Calculated properties

Q: What does r2SCAN give for Rb3Sb7 in P63mc?
A: The volume is 60.1 Å³/atom.

Task: estimate the r2SCAN result for CaFeVO5 in C2/c.
Answer: volume 12.2 Å³/atom

Task: estimate the r2SCAN result for NaCaSb in P-62m.
Answer: volume 28.9 Å³/atom

Task: estimate the HSEsol result for LuAlN2 in R-3m.
Answer: volume 10.6 Å³/atom

Q: What does r²SCANh give for AcMg4P3Te in P3m1?
A: The volume is 26.3 Å³/atom.

Task: estimate the r²SCAN+U+rVV10 result for potassium pentafluoromanganate(III) (K2MnF5) in P4/mmm.
Answer: volume 16.6 Å³/atom

In the lab, HfV2 (Fd-3m) shows a volume of 16.87 Å³/atom (diffraction).
Q: What does PBE give for HfV2 in P63/mmc?
A: The volume is 16.3 Å³/atom.

When YCl3 (C2/m) is measured, the volume is 31.05 Å³/atom (diffraction).
Task: estimate the r²SCAN+rVV10 result for yttrium trichloride (YCl3) in Pnma.
Answer: volume 23.2 Å³/atom

As measured, Cs2KYF6 (Fm-3m) has a volume of 21.06 Å³/atom (diffraction).
Task: estimate the r²SCAN+rVV10 result for Cs2KYF6 in Fm-3m.
Answer: volume 20.5 Å³/atom

Q: What does r2SCAN give for SiAsH in P213?
A: The volume is 17.4 Å³/atom.

Q: What does r²SCAN+U give for Ni5F12 in P2/m?
A: The volume is 11.4 Å³/atom.

Q: What does PBEsol give for Rb2Pb2S3 in I213?
A: The volume is 35.9 Å³/atom.

Task: estimate the r2SCAN result for ScCu3P2 in P-3m1.
Answer: volume 13.9 Å³/atom

Q: What does r2SCAN give for KMn2ScS4 in P-3m1?
A: The volume is 22.3 Å³/atom.

Q: What does r2SCAN give for U2ON2 in P3m1?
A: The volume is 14.2 Å³/atom.

Task: estimate the r2SCAN result for Ti4WSi3 in I4/mcm.
Answer: volume 15.1 Å³/atom